SnSi3 (P3m1) (-2% uniaxial strain along [0001]) was studied in r2SCAN, where its volume equals 23.1 Å³/atom.
triclinic ordered Mo0.75W0.25O3 (P1, triclinic) ((001) in-plane biaxial strain of +3%, no out-of-plane cell relaxation) was studied in r2SCAN, where its strain energy equals 6.488 meV/atom and its average in-plane stress (tensile positive) equals 2.495 GPa.
Within SCAN, LaBiGa2O6 (Imm2) is found to have a harmonic average of the effective mass of holes over crystal directions of 2.534 m_0.
tetragonal Cd2FN (I41/amd, tetragonal) was studied in HSE06 (remark: doubtful: it includes the strain energy of another functional's geometry), where its formation energy from the elements equals -0.51 eV per atom.
Experiment gives TiO2 (I41/amd) a band gap of 3.2 eV (anatase). Within mBJ, anatase (titanium(IV) oxide) is found to have a calculated band gap of 3.17 eV.
trigonal C5GeSi5Sn (P3m1, trigonal) (biaxially strained by +1.6% in the (0001) plane) was studied in PBEsol (remark: doubtful), where its strain energy equals 6.759 meV/atom.
Within r2SCAN, trigonal Be7HgS5Se3 (P3m1, trigonal) is found to have a crystal density of 4.115 g/cm^3, an average nearest-neighbor distance of 2.161 angstrom, a length of lattice vector a of 3.587 angstrom, a lattice constant c of 23.93 angstrom and a ⟨d⟩ from the Hg site to its 4 NNs of 2.497 angstrom.
tetragonal Mg-La-Cu compound MgLa4Cu (P4/mmm, tetragonal) was studied in r2SCAN, where its crystal density equals 5.832 g/cm^3, its average nearest-neighbor distance equals 3.300 angstrom, its length of lattice vector a equals 3.798 angstrom, its lattice constant c equals 12.70 angstrom and its ⟨d⟩ from the Cu site to its 8 NNs equals 3.170 angstrom.
Within PBEsol, orthorhombic FNdS (Cmme, orthorhombic) is found to have a highest spin magnetic moment among all atomic sites of 2.879 μB.
In the lab, GaS (3-layer polytype, R-3m) shows a band gap of 2.55 eV (film, room-temperature photoluminescence). Within rev-vdW-DF2, GaS (R-3m) (-1.5% uniaxial strain along [0001]) is found to have a calculated band gap of 1.27 eV.
cubic lithium beryllium silicide (Li2BeSi) (F-43m, cubic) was studied in LDA, where its formation energy from the elements equals -0.22 eV per atom.
When MoNi3 (Pmmn) is measured, the volume is 11.90 Å³/atom (diffraction). orthorhombic Mo-Ni compound MoNi3 (Pmmm, orthorhombic) was studied in SG4, where its volume equals 11.6 Å³/atom.
cubic sodium cadmium iridium hydride (NaCdIrH6) (F-43m, cubic) (P = 7.5 GPa) was studied in LDA, where its volume equals 8.1 Å³/atom.
AlN (aluminium nitride) ((10-10) in-plane biaxial strain of -3.6%, no out-of-plane cell relaxation) was studied in MEAM (force field), where its strain energy equals 47.85 meV/atom and its average in-plane stress (tensile positive) equals -21.97 GPa.
Within MS-PBEl, monoclinic GeLi2MgS2Se2 (C2, monoclinic) (remark: doubtful) is found to have a harmonic average of the effective mass of holes over crystal directions of 1.606 m_0.
orthorhombic Y-Rh-Pt-Pd compound YRhPtPd (Pmmm, orthorhombic) (at the lattice parameters of ScRhPtPd) was studied in PBEsol, where its intrinsic resistivity at 300 K equals 13.0 micro-ohm cm.
cubic barium gold phosphide (Ba2AuP) (Fm-3m, cubic) was studied in PBEsol on HSE06 bands + spin-orbit coupling, where its directionally averaged electron mobility at 300 K equals 380.5 cm² V⁻¹ s⁻¹ and its 300 K hole mobility μ_p, avg. over crystal directions equals 97.55 cm² V⁻¹ s⁻¹.
Within LDA, Ag2Sb (C2/c) (remark: doubtful: it includes the strain energy of another functional's geometry) is found to have a formation energy from the elements of 0.10 eV per atom.
Within HSE06+BSE, rhombohedral barium lanthanum tin oxide (BaLa2SnO6) (R3, rhombohedral) (-1.5% [0001] uniaxial strain) (remark: doubtful) is found to have a binding energy E_bind of the lowest momentum-direct exciton of 0.496 eV and an index of refraction at 589 nm (excitons included) of 2.084.
cubic Li-V-Co-Al compound LiVCoAl (F-43m, cubic) was studied in PET-OMat-S+D3(BJ) (machine-learned potential), where its highest phonon frequency at q = 0 for the cell used in the calculation equals 550.2 cm⁻¹.
orthorhombic ordered In0.75Al0.25As0.5Sb0.5 (Cmm2, orthorhombic) (ε = +1% along [010], all other strain components zero) was studied in mBJ, where its calculated E_g^dir equals 0.487 eV.
trigonal Sr-Mg-Au-Al compound SrMgAu2Al2 (P-3m1, trigonal) was studied in PBEsol, where its bulk modulus B_0 equals 68 GPa.
tetragonal strontium tin nitride (SrSnN) (P4/nmm, tetragonal) was studied in PET-OMAD-S (machine-learned potential), where its volume equals 20.5 Å³/atom.
Within MS1, gamma-titanium monoaluminide (P4/mmm, tetragonal) is found to have a volume of 16.2 Å³/atom.
Within HISS, monoclinic As3CuGe2 (Cc, monoclinic) is found to have a volume of 21.6 Å³/atom.
monoclinic O9Si4Sr (C2, monoclinic) was studied in r2SCAN, where its volume equals 10.9 Å³/atom.
Within LDA, monoclinic Li2O4Rb2Si (C2/m, monoclinic) is found to have a harmonic average of the effective mass of holes over crystal directions of 1.949 m_0.
monoclinic AlB2GaInN5 (Cm, monoclinic) was studied in PBEsol (remark: doubtful: the cell and its end members may not have kept one structure), where its mixing energy relative to GaAl2B2N5 and GaIn2B2N5 in the Cm structure equals 35.31 meV/atom.
Within r2SCAN, tetragonal CdGeK2Se4 (I-42m, tetragonal) is found to have a formation energy from the elements of -0.96 eV per atom.
Within HSE06, tetragonal niobium molybdenum nitride (NbMoN) (P4/nmm, tetragonal) (biaxially strained by -1% in the (001) plane) is found to have a density of electronic states g(E) within roughly 0.2 eV on either side of the Fermi level of 0.228 states/eV per atom, a strain energy of 5.188 meV/atom and an average in-plane stress (tensile positive) of -7.364 GPa.
cinnabar (mercury(II) sulfide) (P3221, trigonal) (biaxially strained by +2% in the (0001) plane) was studied in rev-vdW-DF2, where its softest optical mode frequency at q = 0 (negative if unstable) equals 36.91 cm⁻¹.
Within WC, V2Cr3 (I4/mmm) is found to have a density of electronic states g(E) within roughly 0.4 eV on either side of the Fermi level of 0.778 states/eV per atom.